{"compound": "D022 TaAl3", "space_group": "I4/mmm", "method": "rSCAN", "density of states within about 0.2 eV of the Fermi level [states/eV per atom]": 0.148}
{"compound": "L12-ordered Fe3Pt", "system": "under biaxial strain of +1.5% in the (111) plane", "method": "LDA", "density of states within about 0.2 eV of the Fermi level [states/eV per atom]": 1.328, "mean Fermi velocity [10⁵ m/s]": 2.754, "spin polarisation near the Fermi level [%]": -35.74, "largest spin moment on one atom [μB]": 2.586, "measured": "unstrained Fe3Pt (Pm-3m): ordered moment = 2.7 μB (for Fe)"}
{"compound": "BaSrAgZn", "space_group": "R3m", "method": "HSE06", "density of states within about 0.2 eV of the Fermi level [states/eV per atom]": 0.694}
{"compound": "AuCd5", "space_group": "P-62m", "method": "SCAN", "density of states within about 0.2 eV of the Fermi level [states/eV per atom]": 0.193}
{"compound": "YTi2Ga4", "space_group": "I4/mmm", "method": "HSE06", "remark": "doubtful: the average over energy may be far from the value at the Fermi level itself, and can even change the other way", "density of states within about 0.2 eV of the Fermi level [states/eV per atom]": 0.485}
{"compound": "MnSnS4", "space_group": "P2/m", "method": "optB88-vdW", "density of states within about 0.2 eV of the Fermi level [states/eV per atom]": 0.148, "spin polarisation near the Fermi level [%]": -9.24, "largest spin moment on one atom [μB]": 2.875}
{"compound": "BaFe2PAs", "space_group": "I4mm", "system": "-0.75% uniaxial strain parallel to [100]", "method": "PBEsol", "density of states within about 0.2 eV of the Fermi level [states/eV per atom]": 0.591, "energy relative to the unstrained cell [meV/atom]": 0.443, "uniaxial stress, positive in tension [GPa]": -1.038}
{"compound": "ZrCo2Sb2", "space_group": "I4/mmm", "method": "r2SCAN+rVV10", "density of states within about 0.2 eV of the Fermi level [states/eV per atom]": 0.418, "spin polarisation near the Fermi level [%]": -23.41, "largest spin moment on one atom [μB]": 0.777}
{"compound": "W2AlSb3", "space_group": "P-4m2", "method": "HISS", "density of states within about 0.2 eV of the Fermi level [states/eV per atom]": 0.597}
{"compound": "Co2RhAl3", "space_group": "Cmmm", "method": "LDA", "density of states within about 0.2 eV of the Fermi level [states/eV per atom]": 0.428}
{"compound": "Sc2GaP", "space_group": "Cmcm", "method": "LDA", "density of states within about 0.2 eV of the Fermi level [states/eV per atom]": 0.549}
{"compound": "Ba2HfTaO6", "space_group": "Fm-3m", "method": "WC", "density of states within about 0.2 eV of the Fermi level [states/eV per atom]": 0.198}
{"compound": "ZrAuZn4", "space_group": "P6/mmm", "system": "under biaxial strain of -0.8% in the (11-20) plane", "method": "mBEEF", "density of states within about 0.2 eV of the Fermi level [states/eV per atom]": 0.377}
{"compound": "NbFePt2", "space_group": "P4/mmm", "method": "r2SCAN+rVV10", "density of states within about 0.2 eV of the Fermi level [states/eV per atom]": 0.812, "mean Fermi velocity [10⁵ m/s]": 2.626, "spin polarisation near the Fermi level [%]": -2.66, "largest spin moment on one atom [μB]": 2.503}
{"compound": "PdTe2", "space_group": "P-3m1", "system": "+2% uniaxial strain along [11-20]", "method": "rSCAN", "density of states within about 0.2 eV of the Fermi level [states/eV per atom]": 0.465, "mean Fermi velocity [10⁵ m/s]": 6.457}
{"compound": "TiV2Ru", "space_group": "F-43m", "method": "HSE06", "density of states within about 0.2 eV of the Fermi level [states/eV per atom]": 0.952, "mean Fermi velocity [10⁵ m/s]": 4.434, "elastic constant C11 [GPa]": 300.4, "elastic constant C12 [GPa]": 185.0, "elastic constant C44 [GPa]": -27.22}
{"compound": "CaCd3O4", "space_group": "Pm-3m", "method": "LDA", "density of states within about 0.2 eV of the Fermi level [states/eV per atom]": 0.086}
{"compound": "SrPt2ZnCd", "space_group": "I-4m2", "method": "r2SCAN+SOC", "density of states within about 0.2 eV of the Fermi level [states/eV per atom]": 0.382}
{"compound": "In2Sb", "space_group": "P63/mmc", "method": "r2SCAN", "remark": "doubtful", "density of states within about 0.2 eV of the Fermi level [states/eV per atom]": 0.328}
{"compound": "TiCuCoAl", "space_group": "F-43m", "method": "SCAN", "remark": "doubtful: a missing or small moment may come from starting with too little spin, or none", "density of states within about 0.2 eV of the Fermi level [states/eV per atom]": 0.827, "mean Fermi velocity [10⁵ m/s]": 2.666}
{"compound": "rutile niobium(IV) oxide", "space_group": "P42/mnm", "system": "at a pressure of 2.5 GPa", "method": "r2SCAN", "density of states within about 0.2 eV of the Fermi level [states/eV per atom]": 0.446}
{"compound": "VWRhAu", "space_group": "Pmmm", "method": "LDA", "density of states within about 0.2 eV of the Fermi level [states/eV per atom]": 0.808, "mean Fermi velocity [10⁵ m/s]": 3.719}
{"compound": "BaSrZn2SiGe", "space_group": "P3m1", "method": "r2SCAN", "density of states within about 0.2 eV of the Fermi level [states/eV per atom]": 0.215, "Drude plasma energy (in the basal plane) [eV]": 2.224, "Drude plasma energy (along c) [eV]": 0.934, "resistivity times mean free path, ρλ (mean over directions) [10⁻¹⁶ Ω m²]": 65.50, "resistivity times mean free path, ρλ (in the basal plane) [10⁻¹⁶ Ω m²]": 50.04}
{"compound": "TaB3", "space_group": "C2/m", "system": "lattice fixed to that of VB3", "method": "PBEsol", "density of states within about 0.2 eV of the Fermi level [states/eV per atom]": 0.090}